We ran r2SCAN on KGaAl in P4/nmm, No. 129 and found that its volume is 27 A^3/atom.

We ran r2SCAN on YSbSiO₆ in P312, No. 149 and found that its volume is 12 A^3/atom.

As measured, Mg0.625Hg0.375 (P63/mcm) has a volume of 21.90 Å³/atom (diffraction). When ordered Mg₀.₆₂₅Hg₀.₃₇₅ in P6₃/mcm, No. 193 is calculated with r2SCAN+rVV10, the volume is 21 A^3/atom.

When Bi₂O₂S in Pnnm, No. 58 is calculated with r2SCAN+D4, the volume is 18 A^3/atom.